Calculated properties

| compound | symmetry | functional | remark | volume per atom [Å³/atom] | observed |
|---|---|---|---|---|---|
| AgCu₂ | P3̄m1 | r2SCAN | - | 13.6 | - |
| PtCu₂Al₂ | C2/m | r2SCAN | - | 13.3 | - |
| WTi5C6 | C2/m | LDA | - | 9.7 | - |
| ordered Si₀.₅Ge₀.₅ | P3̄m1 | MACE-MPA-0 (machine-learned potential) | - | 21.9 | - |
| Li3NbTe4 | P-43m | PBE | - | 36.0 | - |
| VNbS4 | Cmmm | PET-OMAD-S (machine-learned potential) | - | 18.1 | - |
| hexagonal TiB₂ | - | PET-OMAD-S (machine-learned potential) | - | 8.4 | volume 8.59 Å³/atom (diffraction) |
| Li₃Sc | Pm3̄m | PBEsol | - | 20.9 | - |
| Mn₉InGa₂ | P6̄2m | PBEsol | doubtful | 11.8 | - |
| ordered Si₀.₇₅Ge₀.₂₅ | P4̄m2 | PBEsol | - | 20.6 | - |
| Co6Pd | C2/m | MEAM (force field) | - | 11.8 | - |
| C54-TiSi₂ | - | PBEsol | - | 13.8 | volume 14.14 Å³/atom (diffraction) |